Calculated properties

formula & symmetry & theory & result & experimental value \\
\hline
SrPtCd & Pnma, orthorhombic & r2SCAN & cell volume per atom 24 A^3/atom & volume 24.41 Å³/atom (298 K, diffraction) \\
Sc$_{10}$Ga$_3$Ge$_3$ & P-62m, hexagonal & r2SCAN & incompressibility 83 GPa & - \\
BiBeF5 & C2/c & r²SCAN shifted to the HSE06 gap & photon energy hν at the 1 per micron onset of direct absorption 5.86 eV; calculated absorption onset energy minus bandgap 0.09 eV; photon energy hν at the 10 per micron onset of direct absorption 5.89 eV; α$_{direct}$ at λ = 589 nm 0.00 per μm; theoretical maximum power conversion efficiency of a 0.5 μm thick solar cell from direct absorption 0.0 % & - \\
RbKSn$_2$Bi$_2$ & P3m1, trigonal & HSE06 & calculated VBM–CBM gap 0.1 eV & - \\
Ba$_6$Y$_3$Cu$_9$O$_{20}$ & P-1, triclinic & r2SCAN & mean Bader charge on barium atoms 1.55 e; mean Bader charge on yttrium atoms 2.24 e; mean Bader charge on copper atoms 1.03 e; mean Bader charge on oxygen atoms -1.27 e & - \\
C$_{11}$H$_{10}$Cl$_2$N$_2$O$_4$ & P-1, triclinic & r²SCAN+rVV10 & cell volume per atom 10 A^3/atom & - \\
PbPtTeO$_6$ & P-31c, trigonal & r2SCAN & formation energy relative to the convex hull 0.0 meV/atom; cohesive energy of the solid 4.13 eV/atom; density ρ 8.02 g/cm3; formation energy with SOC -1.006 eV/atom & - \\
KPbB$_5$O$_9$ & P2$_1$/c, monoclinic & r2SCAN & stiffness coefficient c$_{11}$ 140 GPa; stiffness coefficient c$_{12}$ 8.1 GPa; stiffness coefficient c$_{13}$ 12.8 GPa; stiffness coefficient c$_{22}$ 42.0 GPa; stiffness coefficient c$_{23}$ 14.7 GPa; stiffness coefficient c$_{33}$ 44.1 GPa & - \\
Y$_4$ZnPSe$_2$ & P2/m, monoclinic & r2SCAN & stiffness coefficient c$_{46}$ 22.7 GPa & - \\
BiCdNpO$_6$ & P-31c, trigonal & r2SCAN & DOS effective mass m$_d$* of the conduction band 48 m_e; 300 K effective density of conduction-band states N$_C$ 8.4e+21 cm^-3; energy distance from the lowest conduction band to the next 0.00 eV; effective mass of a hole (m*$_h$) 1.8 m_e; valence-band density-of-states effective mass 5.4 m_e; effective valence band density of states (300 K) 3.1e+20 cm^-3 & - \\
Sc$_4$BiAsTe$_2$ & P2/m, monoclinic & r2SCAN & NN Sc–As separation 2.72 Å; NN Sc–Bi separation 2.91 Å; NN Sc–Te separation 2.92 Å & - \\
CsK$_2$VCl$_6$ & R3, rhombohedral & r²SCAN+U+rVV10 & m$_e$* (∥ ab) 22 m_e; electron m* (∥ c) 32 m_e & - \\
Sr$_2$Sn$_2$Bi & P4/mbm, tetragonal & r²SCAN+rVV10 & R(450 nm) 48 %; R(550 nm) 56 %; R(633 nm) 56 %; R(650 nm) 54 % & - \\
Ba$_2$Ir$_3$O$_9$ & I23, cubic & HSE06 & largest sphere-integrated Ir moment magnitude 0.72 Bohr magnetons; largest sphere-integrated O moment magnitude 0.18 Bohr magnetons & - \\
ScAu7Zn5 & Imm2 & r2SCAN & Sc 3d contribution to N(E$_F$) in states per eV per Sc atom 1.06; Au 5d contribution to N(E$_F$) in states per eV per Au atom 0.069; Zn 3d contribution to N(E$_F$) in states per eV per Zn atom 0.007 & - \\
KSr2PuO5 & Immm & r2SCAN & m$_h$* along a 1.4 m_e; hole mass parallel to the c-axis 10 m_e; hole mass along the b-axis 35 m_e & - \\